InN (indium nitride) by BEEF-vdW => enthalpy of formation 0.15 eV per atom [experiment: formation enthalpy -4.8 kcal/mol (298 K)]
Ca$_{5}$(BO$_{3}$)$_{3}$F (space group Cm) by HSE06 hybrid DFT => theoretical minimum direct band gap 5.98 eV
CuP$_{2}$ (copper phosphide) (space group P2$_{1}$/c) by optB88-vdW => mean atomic volume 16.5 Å³ per atom [experiment: volume 16.14 Å³/atom (diffraction)]
MgBr$_{2}$ (magnesium bromide) (space group P$\bar{3}$m1) by revPBE (remark: it relaxed far from the starting structure) => mean atomic volume 38.6 Å³ per atom
ZnMn$_{2}$O$_{4}$ (zinc manganese oxide) (space group I4$_{1}$/amd) by HSEsol => mean atomic volume 10.5 Å³ per atom [experiment: volume 10.80 Å³/atom (diffraction)]
EuF$_{2}$ (europium fluoride) (space group Fm$\bar{3}$m) by DFT (PBE) => net magnetization 2.33 μB/atom
BaCoF$_{4}$ (barium cobalt fluoride) (space group Cmc2$_{1}$) by PBE+U (remark: of the electrons alone, at long wavelengths) => index of refraction (n) 1.59, double refraction 0.0532
MgAl$_{2}$O$_{4}$ spinel, at the r²SCAN equilibrium geometry by r2SCAN with spin-orbit coupling => theoretical E$_{g}$ 6.19 eV
Zr-Pd compound ZrPd (space group Cmcm) by HSE06+D3 => mean atomic volume 18.0 Å³ per atom
Cs$_{2}$AgSbCl$_{6}$ double perovskite (space group Fm$\bar{3}$m), structure from r2SCAN with the rVV10 vdW correction by PBE0 => theoretical minimum direct band gap 3.93 eV
ulexite (NaCaB$_{5}$O$_{6}$(OH)$_{6}$·5H$_{2}$O) by r2SCAN0 => elastic stiffness c33 67.5 GPa, elastic stiffness c44 18.8 GPa, elastic stiffness c66 13.1 GPa
rock salt VN (space group Fm$\bar{3}$m) by HSEsol => T$_{Debye}$ 915 K [experiment: Debye temperature 420 K (B1, calorimetric, computed per mole of metal atoms, not per mole of all atoms, low-temperature specific heat)]